Calculations on AuBe5-type Ni₅Hf (ε_[110] = +3%, uniaxial) with SevenNet-0 (machine-learned potential) yield a volume of 12.5 Å³ per atom. Calculations on NbHf₃O₈ (P4/mmm) with MACE-MPA-0 (machine-learned potential) yield a volume of 10.8 Å³ per atom. With PBE, we obtain for InAu₂ (P6₃/mmc) a volume of 19.7 Å³ per atom. In experiments on unstrained CaCO3 (Pnma), the volume is 11.35 Å³/atom (diffraction). With PBE, we obtain for CaCO₃ (Pnma) (under biaxial strain of +2.4% in the (001) plane) a volume of 13.1 Å³ per atom.